Simulation summary

compound & space group & case & functional & remark & result & measured \\
\hline
Fe2Co & P-3m1 & -3% biaxial strain in the (0001) plane & r²SCAN & - & calculated energy band gap 0.00 eV & - \\
BaAgGa₃ & I4mm, No. 107 & - & r²SCAN & - & density of states N(E) averaged over approximately E_F ± 0.2 eV 0.399 states/eV per atom & - \\
LaSc2S3 & P-3m1 & - & GGA-PBEsol & - & density of states N(E) averaged over approximately E_F ± 0.2 eV 0.504 states/eV per atom; shear modulus (VRH average) 53.58 GPa; polycrystalline Young's modulus (Hill) 136.4 GPa; C11 161.2 GPa; C12 52.03 GPa; C13 81.67 GPa & - \\
Cs₂PbF₆ & P3̄m1, No. 164 & - & DFT-LDA & - & lowest optical phonon frequency at Γ (imaginary shown as negative) 68.39 cm-1 & - \\
CdSn & Pm-3m & on the lattice of InSn & PBEsol+SOC & - & density of states N(E) averaged over approximately E_F ± 0.2 eV 0.517 states/eV per atom; average Fermi velocity 11.18 10⁵ m/s & - \\
HfPtPdCu & I4̄m2, No. 119 & - & r²SCAN+rVV10 & - & density of states N(E) averaged over approximately E_F ± 0.2 eV 0.343 states/eV per atom; average Fermi velocity 5.850 10⁵ m/s & - \\
Cd₄SnSSe₄ & R3m, No. 160 & - & GGA-PBEsol & - & lowest optical phonon frequency at Γ (imaginary shown as negative) 41.36 cm-1 & - \\
SrNiZnGe₂ & I4mm, No. 107 & - & AM05 & - & density of states N(E) averaged over approximately E_F ± 0.2 eV 0.459 states/eV per atom & - \\
CsZnTlCl₄ & I4mm, No. 107 & - & GGA-PBEsol & - & electron band mass 0.73 m_e & - \\
SrAl₂SnO₆ & R3̄, No. 148 & - & HSE & - & calculated energy band gap 5.58 eV & - \\
Ti₆IrBi & Pm3̄, No. 200 & +1.5% biaxial strain in the (001) plane & r²SCAN & - & atomic volume 17.2 Å³/atom & - \\
LiAgCu & Imm2, No. 44 & - & GGA-PBEsol & without LO-TO splitting & ω_max(Γ) 386 cm-1 & - \\
Zn₄Pb₂Se₄TeS & Cm, No. 8 & - & HSE & - & atomic volume 28.4 Å³/atom & - \\
BaSrAg2Ga2 & P-3m1 & - & GGA-PBEsol & - & product of resistivity and electron mean free path along the c direction 20.63 10⁻¹⁶ Ω m²; Poisson's ratio ν_H in the Hill approximation 0.361; longitudinal wave velocity of the polycrystalline aggregate 3.112 km/s; transverse sound velocity v_t of the polycrystalline aggregate 1.450 km/s; θ_D from elastic constants 163.4 K & - \\
AlGa₇N₈ & P3m1, No. 156 & - & GGA-PBEsol & - & atomic volume 11.3 Å³/atom & - \\
1T-PtS2 & P-3m1 & - & r²SCAN+D3(BJ) & - & atomic volume 18.5 Å³/atom & volume 18.26 Å³/atom (diffraction) \\
Zn₄Se₃Te & Pmm2, No. 25 & +3.6% shear strain between [100] and [001] & HSE & - & calculated lowest direct bandgap 2.171 eV & - \\
MgZn₂S₃ & I4̄m2, No. 119 & +1.5% shear strain between [001] and [110] & evGW0@r²SCAN & - & calculated lowest direct bandgap 4.145 eV & - \\
Li2BaCaSb2 & P-3m1 & - & MACE-MPA-0 (machine-learned potential) & without LO-TO splitting & ω_max(Γ) 343 cm-1 & - \\
MgPd₅Al₄ & P4/mmm, No. 123 & - & GGA-PBEsol & without LO-TO splitting & ω_max(Γ) 321 cm-1 & - \\
Hf₂ZrVN₄ & P3m1, No. 156 & on the lattice of Hf2ZrTaN4 & r²SCAN & - & density of states N(E) averaged over approximately E_F ± 0.2 eV 0.486 states/eV per atom & - \\
RuNi7 & Fm-3m & - & SevenNet-0 (machine-learned potential) & - & shear modulus (VRH average) 76.71 GPa; polycrystalline Young's modulus (Hill) 208.5 GPa; C11 303.6 GPa; C12 218.2 GPa; C44 113.5 GPa; Poisson's ratio ν_H in the Hill approximation 0.359 & - \\
diantimony trisulfide & P2₁/m, No. 11 & on the lattice of Sb2Se3 & HSE & - & nearest-neighbor distance averaged over all atoms 2.513 Å; mean first-shell distance ⟨R⟩ for the S site 2.808 Å & - \\
Sc₂NiGa₃ & P3m1, No. 156 & - & DFT-LDA & - & density of states N(E) averaged over approximately E_F ± 0.2 eV 0.624 states/eV per atom & - \\